Simulation summary

At the optPBE-vdW level, an Au-for-Ta substitution (Au_Ta) (site 1 of 2) in SrTa₄O₁₁ [P6₃22, no. 182] (substitution level 1/8) (remark: doubtful) shows a theoretical largest gap near EF of 1.726 eV.
At the PBEsol level, a neutral O-site vacancy (V_O) in haydeeite (MgH₆Cu₃O₆Cl₂) (36-atom supercell) shows a theoretical largest gap near EF of 1.991 eV and a theoretical electronic gap between occupied and empty levels of 0.208 eV.
According to r2SCAN, Tl₂CdMnF₆ [Fm-3m, no. 225] (remark: doubtful: two programs disagree under PBEsol) has a theoretical largest gap near EF of 1.669 eV and a theoretical electronic gap between occupied and empty levels of 1.669 eV.
According to GW (G0W0 from r2SCAN), a Ti-for-vanadium substitution (Ti_V) in MgVO₃ [Cmcm, no. 63] (substitution level 1/6) (remark: doubtful) has a theoretical largest gap near EF of 3.790 eV.
At the PBEsol level, a Rb-for-Cs substitution (Rb_Cs) in CsReF₈ [P4/nmm, no. 129] (substitution level 1/4) (remark: doubtful) shows a theoretical largest gap near EF of 2.125 eV.
At the r2SCAN+rVV10 level, S substituting for O (site 2 of 3) in CsLi2H3O3 [P21/m] (1 in 12) shows a theoretical largest gap near EF of 3.917 eV and a theoretical electronic gap between occupied and empty levels of 3.917 eV.
At the LDA level, Li₄CaSb₂ [R-3m, no. 166] shows a theoretical largest gap near EF of 0.595 eV and a theoretical electronic gap between occupied and empty levels of 0.595 eV.
According to HSE06, BaPdCl₄ [Pbcn, no. 60] (remark: doubtful) has a theoretical largest gap near EF of 3.104 eV.
According to HSE06, In₂GaN₃ [Cc, no. 9] has a theoretical largest gap near EF of 1.366 eV and a theoretical electronic gap between occupied and empty levels of 1.366 eV.
At the DSH level, a neutral P-site vacancy (V_P) (site 1 of 2) in B₃P₂As [P3m1, no. 156] (24-atom supercell) (remark: doubtful: the cell, or its vacuum, may be too small for this result) shows a theoretical largest gap near EF of 1.673 eV, a theoretical electronic gap between occupied and empty levels of 1.673 eV, a total spin moment per cell of 1 μ_B and a largest local magnetic moment (spin contribution) of 0.336 μ_B.
According to HSE06, a neutral K interstitial in CsKCdSn [Amm2] (32-atom cell) has a theoretical largest gap near EF of 0.502 eV and a theoretical electronic gap between occupied and empty levels of 0.000 eV.
At the rVV10 level, SiP [P-3m1, no. 164] shows a theoretical largest gap near EF of 0.350 eV and a theoretical electronic gap between occupied and empty levels of 0.350 eV. Measurements on SiP (Cmc21) find a band gap of 1.71 eV.
At the revTPSS level, NaAuO₂ [P2₁/m, no. 11] shows a theoretical largest gap near EF of 1.310 eV and a theoretical electronic gap between occupied and empty levels of 1.310 eV.
At the r2SCAN level, a Ta-for-Ge substitution (Ta_Ge) in ilmenite-type ZnGeO₃ [R-3, no. 148] (substitution level 1/8) shows a theoretical largest gap near EF of 3.139 eV and a theoretical electronic gap between occupied and empty levels of 0.000 eV.
At the GW (G0W0 from PBEsol) level, ordered TiPtGe₀.₄Si₀.₆ [Imm2, no. 44] shows a theoretical largest gap near EF of 1.290 eV and a theoretical electronic gap between occupied and empty levels of 1.290 eV.
According to HSE06, a Bi-for-Se substitution (Bi_Se) (site 3 of 5) in ordered Cd₀.₈₇₅Zn₀.₁₂₅Se₀.₆₂₅Te₀.₃₇₅ [P3m1, no. 156] (substitution level 1/15) (remark: doubtful: the run may have ended in a false, metastable or unconverged electronic or spin state) has a theoretical largest gap near EF of 0.785 eV, a total spin moment per cell of 0.000 μ_B and a largest local magnetic moment (spin contribution) of 0.000 μ_B.